First-principles data

| Crystal | Symmetry | Case | experiment | Theory | Remark | Result |
|---|---|---|---|---|---|---|
| α′-Ag3In | Pm-3m | (111) surface plane, film 4.9 angstroms in thickness | - | DFT (PBE) | - | work function φ 4.2 eV |
| monoclinic Ga4AlP4As | Cm | - | - | r2SCAN+D3(BJ) | - | calculated largest energy gap near the Fermi level 1.839 eV; calculated energy gap between occupied and unoccupied states 1.839 eV |
| monoclinic ordered Sb2Se1.5Te1.5 | C2/m | - | - | DFT (PBEsol) | - | average volume per atom 29 Å^3/atom |
| TaW3S8 | Cm | - | - | optB86b-vdW | doubtful: it includes the strain energy of another functional's geometry | E_f -1.0 eV/atom |
| trigonal Ta3NbCr2N6 | P3 | - | - | DFT (PBEsol) | - | E_f -1.0 eV/atom |
| hexagonal titanium monosulfide (TiS) | P-6m2 | (11-20) surface plane, film 11.4 angstroms in thickness | - | DFT (PBE) | - | γ_surf 1.7 J/m2 |
| HfTiO4 | C2/m | (100) surface, 10.1 Å film | - | DFT (PBEsol) | - | γ_surf 1.0 J/m2 |
| monoclinic TiAlSi | Pm | - | - | DFT (PBEsol) | - | calculated E_gap 0.0 eV |
| zircon-type yttrium arsenate | - | (110) surface plane, film 5.0 angstroms in thickness | - | r2SCAN meta-GGA | - | mean nearest-neighbour distance 1.794 angstrom; slab thickness between the outermost nuclei 4.451 angstrom; min. internuclear distance 1.687 angstrom |
| hexagonal HfNi2Sb | P63/mmc | - | - | r2SCAN meta-GGA | - | unit cell dimension a 4.173 angstrom; unit-cell edge length c 8.224 angstrom; crystallographic density Dx 11.18 g/cc; mean nearest-neighbour distance 2.573 angstrom; min. internuclear distance 2.519 angstrom |
| cubic PtNiSi | F-43m | (110) surface plane, film 9.7 angstroms in thickness | - | DFT (PBEsol) | - | work function φ 5.1 eV |
| orthorhombic ordered Sn0.5Ge0.5Se | Pmc21 | atomically thin sheet, 2-layer | - | DFT (PBE) | doubtful | EA 3.3 eV |
| hexagonal Mg2Ti3O8 | P63mc | neutral Mg monovacancy (4-fold site), calculated in a cell of 26 atoms | - | DFT (PBEsol) | - | calculated largest energy gap near the Fermi level 1.958 eV; calculated energy gap between occupied and unoccupied states 0.349 eV |
| chalcopyrite copper indium sulfide | - | (110) surface plane, film 7.9 angstroms in thickness | CuInS2 (chalcopyrite, I-42d): electron affinity 4.04 eV | DFT (PBEsol) | - | EA 4.4 eV |
| trigonal ordered Mg0.5Zn0.5O | P3m1 | (11-20) surface plane, film 6.6 angstroms in thickness | Mg0.5Zn0.5O (alloy, P63mc): band gap 4.5 eV (film) | HSE06@PBE | - | calculated Eg^dir 3.782 eV |
| rhombohedral Y3In2N5 | R-3m | (11-20) surface plane, film 3.4 angstroms in thickness | - | DFT-LDA | - | EA 3.4 eV |
| Ge2SeS3 | P1 | - | - | MACE-MPA-0 (machine-learned potential) | doubtful: it relaxed to a cell whose proportions differ from the given one's by over 8% | compression modulus 11 GPa |
| GeSb2Te4 | R3m | sheet, 2 layers | - | RPBE | doubtful | EA 4.8 eV |
| trigonal ordered In0.5Ga0.5P | P3m1 | (11-20) surface plane, film 4.0 angstroms in thickness | bulk In0.5Ga0.5P (alloy, F-43m): band gap 1.85 eV (direct) | DFT (PBE) | - | calculated E_gap 1.9 eV |
| wurtzite aluminum arsenide | - | (11-20) surface plane, film 16.0 angstroms in thickness | AlAs (F-43m): ionisation energy 6 eV | r2SCAN meta-GGA | - | valence band maximum below the vacuum level 5.6 eV |
| Cu2Sb-type manganese aluminum germanide | - | (100) surface plane, film 9.6 angstroms in thickness | - | DFT (PBE) | - | net magnetic moment μ 0.7 Bohr magnetons per atom |
| orthorhombic Ti2VMoN2 | Imm2 | (100) surface plane, film 8.0 angstroms in thickness | - | DFT (PBEsol) | - | work function φ 3.7 eV |
| orthorhombic CoNi2Si6 | Immm | neutral antisite Si on the Ni sublattice, 36-site supercell, all Δμ = 0 relative to the elemental phases | - | PET-OMat-S (machine-learned potential) | - | formation energy 3.4 eV |
| Sb2Te3 | - | neutral Te-on-Sb antisite in a sheet, 35-atom cell | - | HSE06 hybrid DFT | doubtful | net spin magnetisation per cell 1 μB |